C6H10O5 (C2): theory against experiment

### Volume
| source | value | notes |
|---|---|---|
| r2SCAN+rVV10 | 7.88 Å³/atom | calculated |
| lab | 8.28 Å³/atom | 120 K, diffraction |